DFT results

r²SCAN predicts that double perovskite HoBa2SbO6 has a shear modulus of 90.2 GPa, a Young's modulus of 225 GPa, a Poisson ratio of 0.25, a density of 7.33 g/cm³, a hydrostatic bulk modulus of 148 GPa and a universal anisotropy index of 0.11.
r²SCAN predicts that Y3Mg2Ga [P-3m1] has a shear modulus of 33.6 GPa, a Young's modulus of 82.9 GPa, a Poisson ratio of 0.23, a density of 4.16 g/cm³, a hydrostatic bulk modulus of 51.9 GPa and a universal anisotropy index of 1.6.
r2SCAN+rVV10 gives C13H9N5O2 [P-1] a shear modulus of 6.3 GPa, a Young's modulus of 16.6 GPa, a Poisson ratio of 0.32, a density of 1.61 g/cm³, a hydrostatic bulk modulus of 13.6 GPa and a universal anisotropy index of 9.1.
r²SCAN gives westerveldite (iron arsenide) a shear modulus of 87.3 GPa, a Young's modulus of 200 GPa, a Poisson ratio of 0.15, a density of 7.75 g/cm³, a hydrostatic bulk modulus of 93.3 GPa and a universal anisotropy index of 0.30. Experimentally, FeAs (Pnma) has a density of 7.83 g/cm³ and a bulk modulus of 113.5 GPa (orthorhombic MnP-type, powder, 300 K, x-ray diffraction in diamond anvil cell).
r²SCAN predicts that Ba2(BO3)Br [P-3m1] has a shear modulus of 21.9 GPa, a Young's modulus of 57.0 GPa, a Poisson ratio of 0.30, a density of 4.68 g/cm³, a hydrostatic bulk modulus of 45.3 GPa and a universal anisotropy index of 0.74.
r2SCAN+rVV10 gives Ba2La2Bi2P [I4/mmm] a shear modulus of 20.0 GPa, a Young's modulus of 51.4 GPa, a Poisson ratio of 0.28, a density of 5.99 g/cm³, a hydrostatic bulk modulus of 39.2 GPa and a universal anisotropy index of 2.3.
r²SCAN gives orthorhombic Zn4PdLa [No. 51] a shear modulus of 18.0 GPa, a Young's modulus of 50.0 GPa, a Poisson ratio of 0.39, a density of 7.48 g/cm³, a hydrostatic bulk modulus of 77.1 GPa and a universal anisotropy index of 3.7.
r2SCAN+U predicts that rhombohedral CeFe3B4O12 [No. 155] has a shear modulus of 56.7 GPa, a Young's modulus of 154 GPa, a Poisson ratio of 0.35, a density of 4.40 g/cm³, a hydrostatic bulk modulus of 166 GPa and a universal anisotropy index of 1.4.
r²SCAN predicts that rhombohedral InMg2N [No. 166] has a shear modulus of 35.2 GPa, a Young's modulus of 89.9 GPa, a Poisson ratio of 0.28, a density of 4.34 g/cm³, a hydrostatic bulk modulus of 64.2 GPa and a universal anisotropy index of 3.0.
r²SCAN predicts that tetragonal SnInRh2Sr [No. 129] has a shear modulus of 29.6 GPa, a Young's modulus of 80.5 GPa, a Poisson ratio of 0.36, a density of 7.90 g/cm³, a hydrostatic bulk modulus of 95.4 GPa and a universal anisotropy index of 0.24.
r²SCAN gives orthorhombic Co2MgSc6 [No. 71] a shear modulus of 24.1 GPa, a Young's modulus of 64.5 GPa, a Poisson ratio of 0.34, a density of 3.71 g/cm³, a hydrostatic bulk modulus of 65.8 GPa and a universal anisotropy index of 0.81.
r²SCAN predicts that La5Sn2O12 [C2/m] has a shear modulus of 50.4 GPa, a Young's modulus of 134 GPa, a Poisson ratio of 0.33, a density of 6.19 g/cm³, a hydrostatic bulk modulus of 132 GPa and a universal anisotropy index of 0.11.
r2SCAN+U+rVV10 predicts that monoclinic Mn4SiO7TeCl2 [No. 11] has a shear modulus of 20.4 GPa, a Young's modulus of 55.6 GPa, a Poisson ratio of 0.36, a density of 4.22 g/cm³, a hydrostatic bulk modulus of 61.4 GPa and a universal anisotropy index of 2.8.
r2SCAN+rVV10 predicts that AgBi3Se5 [C2/m] has a shear modulus of 18.2 GPa, a Young's modulus of 48.1 GPa, a Poisson ratio of 0.32, a density of 7.61 g/cm³, a hydrostatic bulk modulus of 44.3 GPa and a universal anisotropy index of 0.98.
r²SCAN predicts that cubic AlRuCoV [No. 216] has a shear modulus of 103 GPa, a Young's modulus of 267 GPa, a Poisson ratio of 0.30, a density of 7.85 g/cm³, a hydrostatic bulk modulus of 219 GPa and a universal anisotropy index of 0.55.
r²SCAN predicts that Ca3Mg2Pd4 [C2/m] has a shear modulus of 23.6 GPa, a Young's modulus of 62.1 GPa, a Poisson ratio of 0.32, a density of 4.95 g/cm³, a hydrostatic bulk modulus of 55.8 GPa and a universal anisotropy index of 0.14.